Calculated properties

| Compound | Symmetry | Case | Functional | Remark | Result | lab value |
|---|---|---|---|---|---|---|
| Mg2YCSb | P4/mmm | - | PET-OMAD-S (machine-learned potential) | - | wavenumber of the lowest-lying optical phonon at the Brillouin zone centre (negative if imaginary) 64.61 cm-1 | - |
| rhodochrosite (MnCO3) | R-3c | - | DFT (PBE) | - | volume per atom 10.5 Å³ per atom | volume 10.29 Å³/atom (295 K, diffraction) |
| ordered InBr0.5I0.5 | Cm | - | PET-OMAD-S (machine-learned potential) | - | Hill-averaged shear modulus GH 8.92 GPa; Young's modulus E in the Hill approximation 23.22 GPa; Poisson's ratio (Voigt–Reuss–Hill average) 0.302; longitudinal wave speed cL in a polycrystal 2.377 km s⁻¹; vt (polycrystal) 1.266 km s⁻¹; Debye temperature from elastic constants 131.9 K | - |
| PtIrTaW | Pmm2 | - | MACE-MPA-0 (machine-learned potential) | without LO-TO splitting | highest Γ-point phonon frequency 152 cm-1 | - |
| ReNb3S4Se4 | P3m1 | under an applied pressure of 4 GPa | DFT-LDA | - | DOS near EF (about ±0.4 eV) 0.695 states/eV per atom; near-EF spin polarization 1.24 %; highest spin moment of any atom 0.175 μB | - |
| MnCoFe2 | Cmcm | - | PET-OMat-S (machine-learned potential) | - | volume per atom 10.2 Å³ per atom | - |
| Sc2InGaO6 | P-3m1 | +3% uniaxial strain along [11-20] | DFT (PBEsol) | - | theoretical Eg (direct) 1.907 eV | - |
| HfSe2 | - | 2D sheet | DFT (PBE) | - | conduction band minimum below the vacuum level 4.94 eV | - |
| AlBiO3 | R3m | cell parameters taken from BiScO3 | DFT (PBEsol) | - | mean distance to the closest neighbouring atom 1.922 Å; average distance from the Al site to its 6 nearest neighbors 2.128 Å | - |
| PbC11 | P-6m2 | - | rev-vdW-DF2 | - | mass density 4.045 g/cm^3; mean distance to the closest neighbouring atom 1.639 Å; lattice parameter a 2.838 Å; c 19.97 Å; average distance from the Pb site to its 3 nearest neighbors 1.639 Å | - |
| Cu3InO2 | Pmma | - | SevenNet-0 (machine-learned potential) | - | wavenumber of the lowest-lying optical phonon at the Brillouin zone centre (negative if imaginary) 29.15 cm-1 | - |
| GeSi5 | Imm2 | under an applied pressure of 2 GPa | DFT-LDA | - | wavenumber of the lowest-lying optical phonon at the Brillouin zone centre (negative if imaginary) 115.8 cm-1 | - |